crystal; symmetry; case; functional; result; measured
Bi2Te2S; -; sheet; r2SCAN+D3(BJ); "a-axis length 4.244 angstrom; avg. NN distance rNN 3.016 angstrom; thickness d from the bottommost to the topmost atom 7.047 angstrom"; -
hexagonal CsS3Ta; P63mc, no. 186; -; r2SCAN meta-GGA; "a-axis length 7.417 angstrom; c 6.040 angstrom; D_calc 4.733 g/cm3; avg. NN distance rNN 2.593 angstrom; average distance from S to its 2 nearest neighbors 2.491 angstrom"; -
Sc2SeTe2; -; isolated sheet; PBE+D3(BJ); "a-axis length 4.010 angstrom; avg. NN distance rNN 2.777 angstrom; thickness d from the bottommost to the topmost atom 6.705 angstrom"; -
η-AuSn4; Ccce, no. 68; -; DFT (PBE); "a-axis length 6.611 angstrom; length of lattice vector b 11.97 angstrom; c 6.661 angstrom; D_calc 8.464 g/cm3; avg. NN distance rNN 2.914 angstrom; average distance from Sn to its 4 nearest neighbors 3.012 angstrom"; "a = 6.547, b = 11.757, c = 6.496 Å (X-ray diffraction, on the paper's own axes); AuSn4 (η, PtSn4 type, Aea2): density = 9.2 g/cm³"
InPN2; -; sheet, two layers, turned 180°, N over a hollow; PBE+D3(BJ); "a-axis length 2.989 angstrom; avg. NN distance rNN 1.812 angstrom; thickness d from the bottommost to the topmost atom 10.95 angstrom; vertical separation of the two layer centers 7.220 angstrom"; -
PdPtTe2; P21/m; -; DFT (PBEsol); "a-axis length 6.886 angstrom; length of lattice vector b 3.970 angstrom; c 6.902 angstrom; D_calc 10.39 g/cm3; avg. NN distance rNN 2.596 angstrom; conventional unit cell angle β 109.5 degrees"; -
tetragonal Hf2N; P42/mnm, no. 136; -; DFT (PBE); "a-axis length 5.343 angstrom; c 3.254 angstrom; D_calc 13.26 g/cm3; avg. NN distance rNN 2.232 angstrom; average distance from N to its 6 nearest neighbors 2.240 angstrom"; -
rhombohedral AlLaO3; R-3c, no. 167; -; DFT (PBEsol); "a-axis length 5.353 angstrom; c 13.04 angstrom; D_calc 6.583 g/cm3; avg. NN distance rNN 2.016 angstrom; average distance from La to its 12 nearest neighbors 2.675 angstrom"; a = 3.792 Å (pseudocubic perovskite, single crystal, pseudocubic cell), density = 6.532 g/cm³ (perovskite, from unit-cell volume)
tetragonal EuSi4Sr; I-4m2, no. 119; -; DFT (PBEsol); "a-axis length 4.282 angstrom; c 13.65 angstrom; D_calc 4.670 g/cm3; avg. NN distance rNN 2.578 angstrom; average distance from Eu to its 12 nearest neighbors 3.189 angstrom"; -
Nb2Mo4IrPt; Pm; -; r2SCAN meta-GGA; "a-axis length 5.040 angstrom; length of lattice vector b 5.025 angstrom; c 5.052 angstrom; D_calc 12.42 g/cm3; avg. NN distance rNN 2.564 angstrom; conventional unit cell angle β 90.47 degrees"; -
monoclinic CoNi3Si8; C2/m, no. 12; -; DFT-LDA; "a-axis length 12.50 angstrom; length of lattice vector b 3.773 angstrom; c 6.512 angstrom; D_calc 5.052 g/cm3; avg. NN distance rNN 2.289 angstrom; conventional unit cell angle β 100.2 degrees"; -
trigonal SSe3Zr2; P-3m1, no. 164; -; rVV10; "a-axis length 3.704 angstrom; c 25.39 angstrom; D_calc 4.969 g/cm3; avg. NN distance rNN 2.698 angstrom; average distance from Zr to its 6 nearest neighbors 2.711 angstrom"; -
HfSeTe; -; isolated sheet, 2L, parallel orientation, Te eclipsing Te; PBE+D3(BJ); "a-axis length 3.804 angstrom; avg. NN distance rNN 2.735 angstrom; thickness d from the bottommost to the topmost atom 9.768 angstrom; vertical separation of the two layer centers 6.394 angstrom"; -
trigonal Be2NbSi2Y; P-3m1, no. 164; -; DFT (PBE); "a-axis length 3.739 angstrom; c 7.423 angstrom; D_calc 4.731 g/cm3; avg. NN distance rNN 2.378 angstrom; average distance from Si to its 3 nearest neighbors 2.162 angstrom"; -
MnFeCo; I4mm; -; DFT (PBEsol); "a-axis length 2.781 angstrom; c 8.466 angstrom; D_calc 8.607 g/cm3; avg. NN distance rNN 2.414 angstrom; average distance from Co to its 8 nearest neighbors 2.416 angstrom"; -
In2SeS; -; sheet, two layers, parallel, S over Se; PBE+D3(BJ); "a-axis length 3.939 angstrom; avg. NN distance rNN 2.595 angstrom; thickness d from the bottommost to the topmost atom 14.23 angstrom; vertical separation of the two layer centers 8.940 angstrom"; -
NbSeTe; -; isolated sheet, bilayer, parallel stacking, Se over Te; PBE+D3(BJ); "a-axis length 3.527 angstrom; avg. NN distance rNN 2.658 angstrom; thickness d from the bottommost to the topmost atom 10.58 angstrom; vertical separation of the two layer centers 7.061 angstrom"; -
HfSe2; -; isolated sheet; PBE+D3(BJ); "a-axis length 3.733 angstrom; avg. NN distance rNN 2.675 angstrom; thickness d from the bottommost to the topmost atom 3.170 angstrom"; -
trigonal CdHgSe2; P3m1, no. 156; -; DFT (PBEsol); "a-axis length 4.329 angstrom; c 7.062 angstrom; D_calc 6.823 g/cm3; avg. NN distance rNN 2.647 angstrom; average distance from Cd to its 4 nearest neighbors 2.643 angstrom"; -
C15 Ir2Y; -; -; DFT (PBEsol); "a-axis length 7.495 angstrom; D_calc 14.94 g/cm3; avg. NN distance rNN 2.802 angstrom; average distance from Ir to its 6 nearest neighbors 2.650 angstrom"; a = 7.518 Å (C15)
trigonal AgAuCu2; P3m1, no. 156; -; DFT (PBEsol); "a-axis length 2.769 angstrom; c 8.755 angstrom; D_calc 12.34 g/cm3; avg. NN distance rNN 2.597 angstrom; average distance from Au to its 12 nearest neighbors 2.802 angstrom"; -
Ga2TeSe; -; sheet, two layers, turned 180°, Te over a hollow; r2SCAN+D3(BJ); "a-axis length 3.918 angstrom; avg. NN distance rNN 2.497 angstrom; thickness d from the bottommost to the topmost atom 13.09 angstrom; vertical separation of the two layer centers 8.249 angstrom"; -
monoclinic Al3AsPSb; Cm, no. 8; -; DFT (PBEsol); "a-axis length 13.52 angstrom; length of lattice vector b 4.077 angstrom; c 5.764 angstrom; D_calc 3.565 g/cm3; avg. NN distance rNN 2.437 angstrom; conventional unit cell angle β 115.2 degrees"; -
SeTeZr; -; isolated sheet, two monolayers stacked with a 180° twist, tellurium above zirconium; PBE+D3(BJ); "a-axis length 3.753 angstrom; avg. NN distance rNN 2.762 angstrom; thickness d from the bottommost to the topmost atom 10.22 angstrom; vertical separation of the two layer centers 6.669 angstrom"; -
tetragonal EuIn2Si2; P4mm, no. 99; -; DFT (PBEsol); "a-axis length 4.378 angstrom; c 7.120 angstrom; D_calc 5.328 g/cm3; avg. NN distance rNN 2.790 angstrom; average distance from Si to its 5 nearest neighbors 2.847 angstrom"; -
beta-cristobalite O2Si; Fd-3m, no. 227; -; DFT-LDA; "a-axis length 7.385 angstrom; D_calc 1.982 g/cm3; avg. NN distance rNN 1.599 angstrom; average distance from Si to its 4 nearest neighbors 1.599 angstrom"; a = 7.18 Å (cristobalite, single crystal, cubic), density = 2.22 g/cm³ (high (β) cristobalite, high-temperature polymorph)
orthorhombic P2ReW; Pmm2, no. 25; -; DFT (PBEsol); "a-axis length 3.124 angstrom; length of lattice vector b 3.248 angstrom; c 5.568 angstrom; D_calc 12.70 g/cm3; avg. NN distance rNN 2.430 angstrom; average distance from W to its 6 nearest neighbors 2.433 angstrom"; -
SeSnTe; -; isolated sheet, 2L, parallel orientation, Te eclipsing Te; PBE+D3(BJ); "a-axis length 3.956 angstrom; avg. NN distance rNN 2.827 angstrom; thickness d from the bottommost to the topmost atom 9.592 angstrom; vertical separation of the two layer centers 6.183 angstrom"; -
Ga2SSe; -; isolated sheet, bilayer, 180° twist, S above a hollow site; PBE+D3(BJ); "a-axis length 3.681 angstrom; avg. NN distance rNN 2.410 angstrom; thickness d from the bottommost to the topmost atom 12.51 angstrom; vertical separation of the two layer centers 7.792 angstrom"; -
NiOS; -; isolated sheet, two monolayers stacked with a 180° twist, oxygen above nickel; rev-vdW-DF2; "a-axis length 3.065 angstrom; avg. NN distance rNN 2.047 angstrom; thickness d from the bottommost to the topmost atom 6.790 angstrom; vertical separation of the two layer centers 4.631 angstrom"; -
tetragonal Ba2O6SnTa; P4/mmm, no. 123; -; r2SCAN meta-GGA; "a-axis length 4.157 angstrom; c 8.418 angstrom; D_calc 7.650 g/cm3; avg. NN distance rNN 2.215 angstrom; average distance from Ba to its 12 nearest neighbors 2.954 angstrom"; -
orthorhombic Al4NiRhRu2; Pmm2, no. 25; -; r2SCAN meta-GGA; "a-axis length 3.010 angstrom; length of lattice vector b 4.133 angstrom; c 8.299 angstrom; D_calc 7.587 g/cm3; avg. NN distance rNN 2.523 angstrom; average distance from Ru to its 8 nearest neighbors 2.552 angstrom"; -